DFT results

| compound | symmetry | case | theory | remark | result | experiment |
|---|---|---|---|---|---|---|
| CdAlSbTe | R3m | - | r2SCAN meta-GGA | - | ΔHf -0.39 eV atom⁻¹ | - |
| CdZrSi2O7 | C2 | -1.5% uniaxial strain along [100] | evGW@r2SCAN | - | calculated Eg 6.80 eV | - |
| trigonal Ru5Co7 | P3m1, trigonal | - | DFT-LDA | - | mean density of states in a window of roughly ±0.4 eV centred on EF 1.232 states/eV per atom; spin polarization near EF -12.71 %; maximum local spin moment 1.560 Bohr magnetons | - |
| triclinic C2H6N10O2 | P-1, triclinic | at 4 GPa | PET-OMat-S+D3(BJ) (machine-learned potential) | - | softest optical mode frequency at q = 0 (negative if unstable) 97.71 cm-1 | - |
| orthorhombic bismuth orthotantalate | - | - | DFT (PBEsol) | - | volume 13.8 A^3/atom | volume 13.72 Å³/atom (diffraction) |
| monoclinic Ga4B2N4AsP | Cm, monoclinic | - | mBEEF | doubtful: it includes the strain energy of another functional's geometry | ΔHf -0.39 eV atom⁻¹ | - |
| tetragonal Nb2Au3 | I4/mmm, tetragonal | - | PET-MAD-S 1.6 (machine-learned potential) | - | bulk modulus 153 GPa | - |
| rhombohedral Bi2SbGaTe6 | R3m, rhombohedral | - | PBEsol+D3(BJ) | - | mean density of states in a window of roughly ±0.2 eV centred on EF 0.142 states/eV per atom | - |
| NiAs-type AlAs | P63/mmc | -2% biaxial strain in the (0001) plane | DFT-LDA | - | volume 17.4 A^3/atom | unstrained AlAs (F-43m): volume 22.67 Å³/atom (diffraction) |
| rhombohedral Sr2LaTaO6 | R-3, rhombohedral | - | r2SCAN meta-GGA | - | C33 190.0 GPa; C44 37.37 GPa; ν_VRH 0.339; vL (polycrystal) 5.487 km/s; polycrystalline shear wave velocity 2.710 km/s; elastic Debye temperature θD 365.0 K | - |
| tetragonal LaIrAs | I4_1md, tetragonal | under uniaxial strain of -4.5% in the [100] direction | DFT (PBEsol) | - | elastic strain energy 10.59 meV atom⁻¹; σ (uniaxial, tension positive) -3.660 GPa | - |
| monoclinic Sc3RuCoAl3Ga | Pm, monoclinic | Pm atomic arrangement with 67% mixed pairs | SCAN+rVV10 | doubtful: it includes the strain energy of another functional's geometry | ΔHf -0.64 eV atom⁻¹ | - |